According to a learned potential, on slabs that it relaxed and DFT didn't, Sn₄Sb₃ (space group #166) has a mean surface energy of the equilibrium shape, from slabs that a learned potential relaxed and DFT didn't of 0.59 J/m², a share of the equilibrium shape on its main form of face, from slabs that a learned potential relaxed and DFT didn't of 37 %, a flatness of the equilibrium shape, from slabs that a learned potential relaxed and DFT didn't of 1.08, an elongation of the equilibrium shape, from slabs that a learned potential relaxed and DFT didn't of 1 and a sphericity of the equilibrium shape, from slabs that a learned potential relaxed and DFT didn't of 0.95.
According to DFT (r2SCAN), AuGaAl (space group F-43m) has a volume of 18 Å³ per atom.
At the DFT (r2SCAN) level, MoTeO₆ (space group #7) shows a bulk modulus of 80 GPa.
At the DFT (r2SCAN) level, a UCs₂O₄(001) slab (space group #139) shows a surface energy of 0.1 J/m².
At the a hybrid's calculation of manganese's light (HSE06 ΔSCF on r2SCAN+U's structure, scaled to measurement) level, Mg₃S₂O₁₂Se (space group #141) shows an energy of Mn²⁺'s emission of 2.6 eV.
At the r2SCAN+rVV10 level, Ba2Nd2Cd2H (space group I4/mmm) shows an energy of formation of -0.3 eV per atom.
According to DFT (r2SCAN), Zr₄C₃O (space group #221) has a shear modulus of 173 GPa and a Young's modulus of 416 GPa.
According to r2SCAN+rVV10, Cu₂BaO₄ (space group #65) has a mean surface energy of the equilibrium shape of 0.62 J/m², a share of the equilibrium shape on its main form of face of 73 %, a flatness of the equilibrium shape of 1.48, an elongation of the equilibrium shape of 1.33, a sphericity of the equilibrium shape of 0.79 and a formation energy of a 5 nm particle of -1.383 eV per atom.
At the r2SCAN+rVV10 level, Hg₂Ti₃B₄ (space group #164) shows a net moment of 0.0 μB per atom.
According to DFT-PBEsol, a Zr₂Si₃(111) slab (space group #59) has a work function of 4.2 eV.
According to DFT (r2SCAN), Zn₅B₁₂N₂ (space group #166) has a net moment of 0.0 μB per atom.
At the DFT (r2SCAN) level, Pb₃AgBa₃ (space group #12) shows a density of 7.22 g/cm³, an energy above competing phases of 21 meV/atom, a cohesive energy of 3.15 eV/atom and a states at Fermi level of 0.39 per eV per atom.